Simulation summary

Within MACE-MPA-0 (machine-learned potential), LaCrO3 in R-3c (remark: not the ground state) is found to have a volume of 12.3 Å³/atom. Measurements on it find a volume of 11.79 Å³/atom (diffraction).

Within r2SCAN, V substituting for Mo (site 4 of 5) in Ta2WMo5N8 in P3m1 (6.67% V) is found to have a lattice constant a of 2.852 Å, a length of lattice vector c of 22.98 Å, an average nearest-neighbor distance at the 6-coordinate dopant site of 2.101 Å and a relative change in mean atomic volume of -0.594 %.

Within MS1, a (110)-oriented surface of MoGeO4 in No. 109 (6.8 Å film) is found to have a maximum spin magnetic moment on a single atom of 0.000 μ_B.

Within PBEsol, K2ZrCl4Br2 in I4/m (remark: doubtful) is found to have a reciprocal of the direction-averaged inverse hole effective mass of 2.026 m_e.

Within PBEsol+DMFT, a (11-20)-oriented surface of Ir3Co in No. 187 (5.4 Å film) is found to have a maximum dynamically screened moment of a d shell in the paramagnetic state of 1.411 μ_B, a largest instantaneous d-shell magnetic moment of 1.830 μ_B and a ratio of the quasiparticle effective mass to the band mass of 2.109.

Hf2Zr2TaSe10 in No. 164 was studied in rev-vdW-DF2, where its N(E) within ~0.4 eV of EF equals 0.229 states/eV per atom.

Within HSE06, Mg2Mn2TeSe3 in No. 42 (remark: not the ground state) is found to have a net magnetization of 1.25 μB per atom.

A Bi-on-Si substitution (Bi_Si) (14-fold site) in Ti2NbSi6 in No. 21 (1 in 24) was studied in r2SCAN, where its energy of substitution equals 2.26 eV.

Fr2Pd3Te4 in No. 69 was studied in MS0, where its calculated minimum vertical band gap equals 1.148 eV.

Within HISS, Zr3PAs in Cmcm is found to have a calculated energy gap of 0.00 eV.

Within r2SCAN, Ir3Rh15Al17Ga in No. 8 is found to have a N(E) within ~0.4 eV of EF of 0.325 states/eV per atom.

Ag substituting for Ta (13-fold site) in Ta2Se in P4/nmm (1 in 16) was studied in rev-vdW-DF2, where its N(E) within ~0.4 eV of EF equals 0.488 states/eV per atom.

A (101)-oriented surface of NbRu3Ge2 in No. 123 (5.7 Å film) was studied in mBEEF (remark: doubtful: it includes the strain energy of another functional's geometry), where its γ_surf equals 2.01 J/m^2.

The (110) surface of LaY4Al5 in P4/mmm (10.2 Å film) was studied in r2SCAN+SOC (remark: doubtful: it includes the strain energy of another functional's geometry), where its γ_surf equals 1.07 J/m^2.

NiAu2 in No. 139 was studied in r2SCAN+rVV10, where its N(E) within ~0.4 eV of EF equals 1.150 states/eV per atom.

Sr4Ca6Pd3Ir in No. 1 was studied in PBEsol, where its N(E) within ~0.4 eV of EF equals 0.486 states/eV per atom and its ΔH_mix relative to Sr2Ca3Ir2 (C2/m) and Sr2Ca3Pd2 (C2/m) equals -9.883 meV/atom.